First-principles data

Crystal & Symmetry & Case & Theory & Remark & Result & experiment \\
\hline
ScZrIn & I4mm & - & MACE-MPA-0 (machine-learned potential) & doubtful: it relaxed to a cell whose proportions differ from the given one's by over 8% & elastic stiffness c44 70.89 GPa; VRH Poisson's ratio 0.283; speed of sound (longitudinal, polycrystalline) 4.638 km s⁻¹; speed of sound (shear waves, polycrystal) 2.551 km s⁻¹; Debye temperature from elastic constants 298.8 K & - \\
CuGa$_{5}$Te$_{8}$ & C2 & neutral Ga vacancy ($\mathrm{V_{Ga}}$) (site 3 of 4), supercell size: 42 atoms & HSE & - & theoretical largest gap near E$_{F}$ 1.065 eV; theoretical occupied-unoccupied gap 0.000 eV & - \\
Fr$_{2}$Na$_{3}$LiP$_{2}$ & Pm & - & GGA-PBEsol & - & volume per atom 30 Å^3/atom & - \\
Mg$_{3}$CdHgSeTe$_{4}$ & Cm & - & r²SCAN & - & harmonic mean of the directional hole effective masses 0.358 m_e; polycrystalline shear modulus in the Voigt-Reuss-Hill approximation 13.96 GPa; Hill-averaged Young's modulus 37.49 GPa; Cd$_{4}$HgSeTe$_{4}$–Mg$_{4}$HgSeTe$_{4}$ mixing energy (Imm2 endmembers as reference) -3.417 meV atom⁻¹; VRH Poisson's ratio 0.343; speed of sound (longitudinal, polycrystalline) 3.447 km s⁻¹ & - \\
CaIr$_{2}$O$_{6}$ & P$\bar{3}$1m & - & GGA-PBEsol & doubtful & polycrystalline shear modulus in the Voigt-Reuss-Hill approximation 41.39 GPa; Hill-averaged Young's modulus 109.5 GPa; elastic stiffness c11 221.9 GPa; elastic stiffness c12 134.2 GPa; elastic stiffness c13 67.37 GPa; elastic stiffness c33 91.48 GPa & - \\
Co2Pt2Cu & Imm2 & (010) surface, 3.6 Å film & HSE & - & DOS near E$_{F}$ (about ±0.2 eV) 0.322 states/eV per atom; spin polarisation near the Fermi level -22.23 %; maximum site-projected spin moment 2.423 μB & - \\
beta-manganese pyrovanadate & C2/m & - & HSE & - & maximum site-projected spin moment 4.383 μB & Mn2V2O7 (alpha, triclinic, P-1): ordered moment = 5.19 μB (single crystal, for Mn, 4 K, single-crystal neutron diffraction refinement) \\
hexagonal Sb2Te & P-3m1 & In substituting for Sb (site 2 of 3), 1 in 24 & DFT-LDA & - & DOS near E$_{F}$ (about ±0.4 eV) 0.208 states/eV per atom & - \\
GeSb$_{2}$Se$_{2}$Te$_{2}$ & Cm & Te-site I ($\mathrm{I_{Te}}$) (next to 3 Ge and 3 Sb), 1 out of 12 & HSE & doubtful: it includes the strain energy of another functional's geometry & substitution energy E$_{sub}$ 0.5 eV & - \\
Ta$_{5}$Mo$_{3}$ & C2/m & (010) face, 4.8 Å thick film & r2SCAN+SOC & doubtful: it includes the strain energy of another functional's geometry & surface energy σ 3.3 J m-2 & - \\
zinc-blende ZnS & - & Zn-site Co ($\mathrm{Co_{Zn}}$), with 25% cobalt & HSE & - & net spin magnetization integrated over the cell 3 μB; maximum site-projected spin moment 2.596 μB & - \\
Cs2RbAsF6 & Fm-3m & (110) surface, 10.0 Å film & r2SCAN-L & - & valence band maximum below the vacuum level 5.0 eV & - \\